DFT results

With PW91, we obtain for BiAlO3 (space group R3m) (uniaxial [11-20] strain of +0.75%) a volume of 12 Å^3/atom. Calculations on cassiterite (SnO2) with PET-MAD-S 1.6 (machine-learned potential) yield a volume of 12 Å^3/atom. Measurements on it find a volume of 11.92 Å³/atom (diffraction).